In₃AlSe₄ [I4̄2m, No. 121] by DFT (LDA) → cell volume per atom 25 A^3/atom
MnWO4 [Cmmm], spins alternating (001) planes by DFT-PBEsol → cell volume per atom 11 A^3/atom; vs expt.: MnWO4 (P2/c): volume 11.58 Å³/atom (diffraction)
RbO3I [R3m] by PET-MAD-S 1.6 (machine-learned potential) → cell volume per atom 19 A^3/atom; vs expt.: RbO3I (Pm-3m): volume 18.47 Å³/atom (diffraction)
KLaSiS4 [P21/m], -1.5% uniaxial strain along [100] by MACE-MPA-0 (machine-learned potential) → cell volume per atom 27 A^3/atom
KScHf₂O₆ [Amm2, No. 38], at 2.5 GPa by PET-OMAD-S+D3(BJ) (machine-learned potential) → cell volume per atom 13 A^3/atom
InB₅N₆ [P6̄2m, No. 189], at 6 GPa by PET-OMAD-S+D3(BJ) (machine-learned potential) → cell volume per atom 9 A^3/atom
Ge₅C₇ [P3m1, No. 156], at 2 GPa by r²SCAN+rVV10 → cell volume per atom 11 A^3/atom
Mo₃ReS₈ [Imm2, No. 44], +2% (001) biaxial strain by PBE+D3(BJ) → cell volume per atom 18 A^3/atom
Zr₂CN [R3̄m, No. 166], +1.5% (0001) biaxial strain by DFT-PBE → cell volume per atom 13 A^3/atom
cuprostibite (Cu₂Sb) by DFT (LDA) → cell volume per atom 15 A^3/atom; vs expt.: volume 16.28 Å³/atom (diffraction)
YHF [F4̄3m, No. 216], at 8 GPa by DFT (LDA) → cell volume per atom 12 A^3/atom
YScN2 [P4/mmm] by SevenNet-l3i5 (machine-learned potential) → cell volume per atom 13 A^3/atom
Mg₂TiSiO₆ [R3, No. 146], at 3 GPa by MACE-MPA-0 (machine-learned potential) → cell volume per atom 10 A^3/atom
Ga3PAsSb [Imm2] by PET-MAD-S 1.6 (machine-learned potential) → cell volume per atom 24 A^3/atom
Mg₃Zn₃S₄Se₂ [Cm, No. 8] by SevenNet-l3i5 (machine-learned potential) → cell volume per atom 20 A^3/atom
Pb₂TiHfO₆ [Pmm2, No. 25], -2% (001) biaxial strain by optB88-vdW → cell volume per atom 14 A^3/atom
gray selenium (Se), at 4.5 GPa by r²SCAN+D3(BJ) → cell volume per atom 23 A^3/atom; vs expt.: Se (P3121) at ambient pressure: volume 26.10 Å³/atom (diffraction)
Li2PtOsO6 [R-3], -1% biaxial strain in the (0001) plane by DFT-PBE → cell volume per atom 10 A^3/atom
ScGa₂AlS₆ [Cm, No. 8], at 3 GPa by PET-OMAD-S (machine-learned potential) → cell volume per atom 19 A^3/atom
CsCl-type AuMg by DFT-PBE → cell volume per atom 18 A^3/atom; vs expt.: volume 17.31 Å³/atom (diffraction)
Gd₃PtAg₃ [R3̄, No. 148] by PBE+U → cell volume per atom 24 A^3/atom
TaW3CN3 [P3m1] by PET-OMat-S (machine-learned potential) → cell volume per atom 11 A^3/atom
RbMnTe2 [I-4m2] by PET-OMat-S (machine-learned potential) → cell volume per atom 35 A^3/atom
Hg₅Se₂Te₃ [R3m, No. 160], +1% (001) biaxial strain by DFT (r2SCAN) → cell volume per atom 33 A^3/atom
In₂PAs [Cm, No. 8] by rSCAN → cell volume per atom 27 A^3/atom
MgIn₂HfO₆ [P3̄m1, No. 164] by DFT-PBEsol → cell volume per atom 13 A^3/atom
rutile MoO2 [P42/mnm] by MACE-MPA-0 (machine-learned potential) → cell volume per atom 12 A^3/atom; vs expt.: volume 11.02 Å³/atom (diffraction)
SrCrIn₄ [Cmcm, No. 63] by DFT-PBE → cell volume per atom 26 A^3/atom
GaAlO₃ [R3m, No. 160], +1.6% (112̄0) biaxial strain by DFT-PBEsol → cell volume per atom 10 A^3/atom
WMo₂S₆ [Cm, No. 8], +0.75% uniaxial strain parallel to [010] by MACE-MPA-0+D3(BJ) (machine-learned potential) → cell volume per atom 18 A^3/atom
Ni₆GeSi [P4/mmm, No. 123] by PET-OMat-S (machine-learned potential) → cell volume per atom 11 A^3/atom
AlInGa₂O₆ [P3̄m1, No. 164] by SevenNet-l3i5+D3(BJ) (machine-learned potential) → cell volume per atom 11 A^3/atom